With r²SCAN, we obtain for KCdPO$_{4}$ (space group P6$_{3}$) a volume per atom of 16.1 Å³/atom.

Calculations on ZrSe$_{2}$S (space group P2$_{1}$/m) with r²SCAN+rVV10 yield a volume per atom of 22.8 Å³/atom.

Calculations on Cu$_{3}$Mg$_{2}$TaO$_{6}$ (space group C2/m) with r²SCAN yield a volume per atom of 11.8 Å³/atom.

Calculations on yttrium orthovanadate (space group I4$_{1}$/amd) with r²SCAN+rVV10 yield a volume per atom of 13.2 Å³/atom. As measured, it has a volume of 13.28 Å³/atom (diffraction).

Calculations on BaBe$_{3}$O$_{4}$H (space group Pmn2$_{1}$) with r²SCAN yield a volume per atom of 9.7 Å³/atom.

With r²SCAN+rVV10, we obtain for Na2PbF6 (space group P-31m) a volume per atom of 13.9 Å³/atom.

With r²SCAN, we obtain for rhombohedral BTO (space group R3m) a volume per atom of 13.0 Å³/atom. Measurements on it find a volume of 12.83 Å³/atom (diffraction).

Calculations on InGa(BO3)2 (space group P312) with r²SCAN+rVV10 yield a volume per atom of 9.6 Å³/atom.

Calculations on NdPt$_{2}$Sn (space group P6$_{3}$/mmc) with DFT-LDA yield a volume per atom of 20.2 Å³/atom.

With r²SCAN, we obtain for KSiBO$_{4}$ (space group I$\bar{4}$) a volume per atom of 12.3 Å³/atom.

Calculations on B19 MoIr with GGA-PBE yield a volume per atom of 15.0 Å³/atom. As measured, it has a volume of 14.64 Å³/atom (diffraction).

With GGA-PBE, we obtain for V$_{9}$Pt (space group R$\bar{3}$m) a volume per atom of 13.6 Å³/atom.

Calculations on CaCuAl2 (space group Cmcm) with r²SCAN yield a volume per atom of 19.9 Å³/atom.

Calculations on Pt$_{6}$Pb$_{4}$P (space group P$\bar{6}$m2) with r²SCAN yield a volume per atom of 21.4 Å³/atom.

Calculations on Ra$_{3}$W$_{2}$O$_{9}$ (space group P6$_{3}$/mmc) with r²SCAN yield a volume per atom of 15.8 Å³/atom.

Calculations on Li$_{3}$VS$_{4}$ (space group I$\bar{4}$2m) with r²SCAN+rVV10 yield a volume per atom of 20.2 Å³/atom.

With r²SCAN+rVV10, we obtain for Na$_{2}$Yb$_{3}$ (space group P$\bar{3}$m1) (without spin polarization) a volume per atom of 35.7 Å³/atom.

Calculations on schafarzikite-type zinc antimonite with r²SCAN+rVV10 yield a volume per atom of 15.2 Å³/atom. In the lab, it shows a volume of 15.28 Å³/atom (diffraction).

With r²SCAN, we obtain for Mg2AlTaO6 (space group R3) a volume per atom of 10.2 Å³/atom.

With r²SCAN+rVV10, we obtain for Lu$_{2}$ThZrSb$_{2}$ (space group P222$_{1}$) a volume per atom of 26.4 Å³/atom.

Calculations on ThBrCl (space group P-3m1) with r²SCAN+rVV10 yield a volume per atom of 29.0 Å³/atom.

With r²SCAN, we obtain for IrPt$_{2}$B$_{2}$ (space group P6$_{3}$/mmc) a volume per atom of 12.0 Å³/atom.

With r²SCAN, we obtain for TaNiGe (space group Pnma) a volume per atom of 14.0 Å³/atom.

With r²SCAN, we obtain for ReRh$_{2}$Ir (space group P3m1) a volume per atom of 14.1 Å³/atom.

Calculations on Ta$_{2}$MoB$_{6}$ (space group P6/mmm) with r²SCAN yield a volume per atom of 9.0 Å³/atom.

Calculations on NiPtBi2 (space group Pmma) with r²SCAN yield a volume per atom of 21.2 Å³/atom.

With r²SCAN+rVV10, we obtain for NaLiPtGa (space group F$\bar{4}$3m) a volume per atom of 15.3 Å³/atom.

With BEEF-vdW, we obtain for RhSnTe$_{2}$ (space group R$\bar{3}$m) a volume per atom of 26.3 Å³/atom.

With GGA-PBE, we obtain for B1 titanium monocarbide a volume per atom of 10.2 Å³/atom. Experimentally, it has a volume of 10.13 Å³/atom (diffraction).

Calculations on CsRh2S2 (space group I4/mmm) with GGA-PBE yield a volume per atom of 23.2 Å³/atom.

With r²SCAN, we obtain for Sr$_{2}$NiNbO$_{6}$ (space group I4/m) a volume per atom of 12.0 Å³/atom.

Calculations on BaBeSi (space group P6$_{3}$/mmc) with GGA-PBE yield a volume per atom of 24.1 Å³/atom.